Calculated properties

Compound & Symmetry & Theory & Remark & Result & expt. \\
\hline
ordered Hg$_{0.5}$Zn$_{0.5}$Se & P3m1, trigonal & DFT-PBEsol & doubtful & elastic constant C$_{44}$ 16.66 GPa; Poisson's ratio ν$_H$ in the Hill approximation 0.354; v$_L$ (polycrystal) 3.399 km/s; S-wave velocity of the polycrystalline material 1.616 km/s; Debye characteristic temperature from elastic data 183.7 K & - \\
LiAgCl$_2$ & R$\bar{3}$m, rhombohedral & PET-MAD-S 1.6 (machine-learned potential) & - & elastic constant C$_{44}$ 15.08 GPa; Poisson's ratio ν$_H$ in the Hill approximation 0.336; v$_L$ (polycrystal) 3.824 km/s; S-wave velocity of the polycrystalline material 1.901 km/s; Debye characteristic temperature from elastic data 236.7 K & - \\
Al4P2AsSb & R3m & GFN1-xTB (tight binding) & - & elastic constant C$_{44}$ 7.43 GPa; Poisson's ratio ν$_H$ in the Hill approximation 0.388; H$_V$ (empirical estimate) 2.533 GPa; v$_L$ (polycrystal) 5.173 km/s; S-wave velocity of the polycrystalline material 2.212 km/s; Debye characteristic temperature from elastic data 264.9 K & - \\
chalcopyrite MgSiN$_2$ & I$\bar{4}$2d, tetragonal & SevenNet-l3i5 (machine-learned potential) & - & elastic constant C$_{44}$ 164.5 GPa; Poisson's ratio ν$_H$ in the Hill approximation 0.266; v$_L$ (polycrystal) 9.970 km/s; S-wave velocity of the polycrystalline material 5.630 km/s; Debye characteristic temperature from elastic data 843.3 K & MgSiN2 (Pna21): Poisson's ratio = 0.246 (powder), longitudinal speed of sound = 10.33 km/s (polycrystal), transverse speed of sound = 5.99 km/s (polycrystal), Debye temperature = 900 K (polycrystal, from elastic constants) \\